Te5O4F22 (I41/a): calculated and measured properties

### Volume
| source | value | notes |
|---|---|---|
| r²SCAN | 15.22 Å³/atom | calculated |
| r2SCAN+rVV10 | 14.04 Å³/atom | calculated |
| expt. | 15.81 Å³/atom | diffraction |